MgCuO3 (R-3, rhombohedral) by SevenNet-0 (machine-learned potential) -> B_0 136 GPa
Al5P4As (I-4) by DFT (PBEsol) -> B_0 84 GPa
hexagonal NbSi2 by PET-OMat-S (machine-learned potential) -> B_0 171 GPa; vs measured: bulk modulus = 191.5 GPa (single crystal, resonant ultrasound spectroscopy)
Ge7Si3 (R3m, rhombohedral) by Tersoff (force field) -> B_0 82 GPa
W3Mo5N8 (P-6m2, hexagonal) by PET-OMAD-S (machine-learned potential) -> B_0 354 GPa
PdFe2 (C2/c, monoclinic) by EAM (force field) -> B_0 158 GPa
GaSc3N4 (P4/mmm, tetragonal) by DFT (PBE) -> B_0 195 GPa
ZnSe (P63mc), on the lattice of ZnS by PET-MAD-S 1.6 (machine-learned potential) -> B_0 119 GPa; vs measured: unstrained ZnSe (F-43m): bulk modulus = 62.4 GPa
AlIn2GaO6 (R3, rhombohedral) by DFT (PBE) -> B_0 178 GPa
ScLu2AlO6 (P-6m2, hexagonal) by DFT (PBE) -> B_0 166 GPa
Zn6S2SeTe3 (Cm, monoclinic) by SevenNet-0 (machine-learned potential) -> B_0 51 GPa
Ga5Al2SbAs6 (R3m, rhombohedral) by GFN1-xTB (tight binding) -> B_0 59 GPa
layered hexagonal AlN, P63/mmc starting geometry by PW91 -> B_0 206 GPa; vs measured: AlN (P63mc): bulk modulus = 211 GPa
dhcp Pd (P63/mmc, hexagonal) by DFT (PBE) -> B_0 171 GPa; vs measured: Pd (Fm-3m): bulk modulus = 189 GPa (isothermal)
RuNiAl2 (Fm-3m, cubic) by DFT (PBEsol) -> B_0 196 GPa
ZrSi5C5Sn (Cm, monoclinic) by MACE-MPA-0 (machine-learned potential) -> B_0 144 GPa